First-principles data

We ran DFT (r2SCAN) on Y₃HfN₄ [Cmmm] and found that its B_0 is 196 GPa.
We ran DFT (r2SCAN) on SrCuZn(PO₄)₂ [P1̄] and found that its B_0 is 94 GPa.
When PrPa₁₅N₁₆ [Im3̄m] is calculated with DFT-PBEsol, the B_0 is 235 GPa.
When CrGa2 [P4/mmm] is calculated with DFT (r2SCAN), the B_0 is 73 GPa.
We ran DFT (r2SCAN) on ordered Sr₀.₂₅Ca₀.₇₅O [R3̄m] and found that its B_0 is 110 GPa.
When Li2VSiO5 [P4/nmm] is calculated with r2SCAN+U, the B_0 is 114 GPa. As measured, it has a bulk modulus of 99 GPa (single crystal, 295 K, high-pressure single-crystal XRD to 8.5 GPa).
We ran DFT (r2SCAN) on TiBe₁₂ [I4/mmm] and found that its B_0 is 129 GPa. In experiments on it, the bulk modulus is 117 GPa.
We ran DFT (r2SCAN) on Li₃Zn₂SbO₆ [C2/m] and found that its B_0 is 115 GPa.
When Pd₃Bi₂S₂ [C2/m] is calculated with DFT (r2SCAN), the B_0 is 60 GPa.
We ran r2SCAN+rVV10 on Ba₂Ag₂HfSe₅ [C2/m] and found that its B_0 is 58 GPa.
When Mn₁₂Ge₅ [R32] is calculated with DFT (r2SCAN), the B_0 is 72 GPa.
When Mg₂MnF₆ [P3̄1m] is calculated with r2SCAN+rVV10, the B_0 is 99 GPa.
When Ni₃In₂Se₂ [R3̄m] is calculated with r2SCAN+rVV10, the B_0 is 87 GPa.
We ran DFT (r2SCAN) on YTi₅N₄ [C2/m] and found that its B_0 is 191 GPa.
When ordered CdSe₀.₈S₀.₂ [R3m] is calculated with r2SCAN+rVV10, the B_0 is 56 GPa.
When Ba₂ZnSe₃ [Pnma] is calculated with DFT (r2SCAN), the B_0 is 39 GPa.
When rock-salt InSe is calculated with r2SCAN+rVV10, the B_0 is 61 GPa. Measurements on it find a bulk modulus of 51.2 GPa (rock-salt, high-pressure phase, extrapolated to zero pressure, powder XRD).
We ran DFT (r2SCAN) on CuAuAl₂O₄ [P6̄m2] and found that its B_0 is 192 GPa.
We ran DFT (r2SCAN) on Ti3V2Mn3 [Immm] and found that its B_0 is 101 GPa.
When Sr₇GaTi₆Ir₂O₂₄ [P1] is calculated with DFT (r2SCAN), the B_0 is 166 GPa.
We ran r2SCAN+rVV10 on Cd4TeS3 [Pmn21] and found that its B_0 is 57 GPa.
We ran DFT (LDA) on Zr4CoCu [P4/mcc] and found that its B_0 is 130 GPa.
We ran DFT (r2SCAN) on Mn3Al [I4/mmm] and found that its B_0 is 100 GPa.
When Sc₂Co₃Ge₅ [Cmc2₁] is calculated with DFT-PBEsol, the B_0 is 139 GPa.
We ran DFT (r2SCAN) on RbAuSn₃ [I4mm] and found that its B_0 is 45 GPa.
When Y₁₆Bi₁₅CrO₄₈ [P1] is calculated with DFT (r2SCAN), the B_0 is 48 GPa.
When Sc2Al [P63/mmc] is calculated with DFT (r2SCAN), the B_0 is 74 GPa.
We ran DFT (r2SCAN) on LaRh₃B [Pm3̄m] and found that its B_0 is 175 GPa.
We ran DFT (r2SCAN) on Mn5Ge2Si [Cmcm] and found that its B_0 is 123 GPa.
When Ca₄(CN₂)N₂ [Pnma] is calculated with DFT (r2SCAN), the B_0 is 72 GPa.
When HfZr₂N [C222₁] is calculated with DFT (r2SCAN), the B_0 is 149 GPa.
When OsAsSe [P2₁/c] is calculated with DFT (r2SCAN), the B_0 is 166 GPa.